formula & symmetry & system & measured & theory & remark & result \\
\hline
α-SnSe & Pnma & sheet, 2 layers & SnSe (alpha phase, Pnma): band gap = 1.4 eV (few layers, film, 6 layers, 4.2 K, scanning tunneling spectroscopy) & DFT-HSE06 & doubtful: the step to a band edge, which was taken from another method's bands, may not hold here & theoretical band gap 1.26 eV \\
vacancy-ordered double perovskite cesium tin(IV) bromide(111) & - & 18.7 Å thick layer & - & DFT-PBEsol & - & electron affinity 4.82 eV \\
AlBN2 & No. 26 & silicon-on-boron substitution (Si_B), site fraction 1/8 & - & DFT-PBEsol & - & lattice constant a 2.861 Å; lattice constant b 5.048 Å; lattice constant c 4.591 Å; mean distance from the doped site to its 4 nearest neighbours 1.811 Å; change in volume per atom 2.765 % \\
Al6ThLu & No. 187 & neutral helium at an interstitial site (He_i), 24-atom supercell, referenced to the pure elements & - & DFT-PBEsol & - & formation energy 2.95 eV \\
ordered Mg0.5Hg0.5Se(11-20) & No. 160 & 6.4 Å thick layer & - & HSE06@PBE & - & electron affinity 3.95 eV \\
WTaS4 & - & neutral tungsten vacancy defect (Vac_W) in a sheet, simulation box of 36 atoms & - & DFT (LDA) & - & work function 6.06 eV \\
Sn4Se5S3 & Cm & sheet, 1 layer & - & SCAN & doubtful & ionization energy 6.45 eV \\
Al4CoRu(11-20) & No. 166 & 4.0 Å thick layer & - & DFT-PBEsol & - & mean distance to the nearest neighbour 2.345 Å; distance between the film's outermost nuclei 2.260 Å; shortest distance between two atoms 2.312 Å \\
NiRuSi4 & No. 123 & - & - & DFT-PBEsol & - & bulk modulus 171 GPa \\
cubic FeVSb(110) & - & 6.1 Å thick layer & - & DFT-PBEsol & doubtful & surface energy 2.20 J/m2 \\
MnNbGe(10-10) & No. 189 & 11.0 Å thick layer & - & DFT-PBE & - & work function 3.78 eV \\
Ru2BaP2 & No. 139 & - & - & DFT-PBE & - & density of states within about 0.2 eV of the Fermi level 0.325 states/eV per atom \\
MnS & Fm-3m & (110) surface, 8.5 Å film & - & DFT (LDA) & doubtful & density of states within about 0.2 eV of the Fermi level 0.857 states/eV per atom; spin polarisation near the Fermi level -35.26 % \\
AlIn2P2As(010) & No. 8 & 10.3 Å thick layer & - & DFT-r2SCAN & - & electron affinity 4.09 eV \\
β-cobalt & - & - & saturation moment per atom = 1.7 μB (fcc, approximate value) & DFT-PBE & - & net magnetic moment 1.66 μB/atom \\
ordered Sn0.5Si0.5O2 & No. 65 & indium-on-tin substitution (In_Sn), site fraction 1/4 & - & DFT-PBEsol & - & substitution energy 2.03 eV \\
SnGe2O6(001) & No. 15 & 10.6 Å thick layer & - & MACE-MPA-0 (machine-learned potential) & - & surface energy 1.23 J/m2 \\
tantala(110) & No. 65 & 11.1 Å thick layer & Ta2O5 (phase not stated): band gap = 4.0 eV (n-type) & DFT-PBEsol & - & theoretical band gap 2.33 eV \\
filled skutterudite Ru4EuP12 & - & rhodium-on-ruthenium substitution (Rh_Ru), site fraction 1/8 & - & DFT (LDA) & - & substitution energy -0.79 eV \\
vacancy-ordered double perovskite rubidium hexachlorostannate & - & - & volume = 28.94 Å³/atom (diffraction) & DFT-PBEsol & - & volume 28.5 Å³/atom \\
Pb3SSe2 & No. 71 & - & - & DFT-PBEsol & - & volume 27.5 Å³/atom \\
CdHgIr2O6 & Amm2 & - & - & DFT (LDA) & doubtful: it includes the strain energy of another functional's geometry & energy of mixing from CdIrO3 and HgIrO3 in the Cmcm structure -3.177 meV/atom \\
wurtzite boron nitride & - & carbon-on-nitrogen substitution (C_N), site fraction 1/18 & - & SevenNet-0 (machine-learned potential) & - & substitution energy 3.67 eV \\
Pb8SeS3Te4 & No. 166 & - & - & r²SCAN+rVV10 & - & hole mass (harmonic mean over directions) 0.116 m_e \\
GeBi2Te4 & - & Br substituting for Te (next to 6 Bi) in a sheet, under +3% of biaxial strain in its plane, 6.25% Br & - & DFT-HSE06 & doubtful: the step to a band edge, which was taken from another method's bands, may not hold here & work function 4.24 eV \\
Al4In4Sb7As & Fmm2 & - & - & DFT-PBEsol & - & formation energy -0.11 eV/atom \\
PbSnGe2Si20 & No. 1 & - & - & DFT-PBE & doubtful: the gap is so narrow that the bands may be inverted & mean electron effective mass 0.28 m_e \\
4H-tin(IV) sulfide & - & free-standing 2D crystal, 4 ML & bulk SnS2 (4-layer polytype, P63mc): band gap = 2.22 eV (optical absorption) & PBEsol+D3(BJ) & - & theoretical band gap 1.12 eV \\
zinc silicon nitride & No. 156 & - & - & PET-OMat-S (machine-learned potential) & - & volume 10.8 Å³/atom \\
BiSbTe3 & No. 160 & free-standing 2D crystal, 3 ML & - & PBEsol+D3(BJ) & doubtful & ionization energy 4.71 eV \\
Li2RhPtGa4 & R-3m & Sn substituting for Ga (14-fold site), under +2% of biaxial strain in the (0001) plane ({111} on the underlying cubic axes), 1 in 16 & - & vdW-DF-C09 & - & density of states within about 0.4 eV of the Fermi level 0.312 states/eV per atom \\
Sb4SeS3I4 & No. 6 & - & - & DFT (LDA) & doubtful & hole mass (harmonic mean over directions) 0.990 m_e \\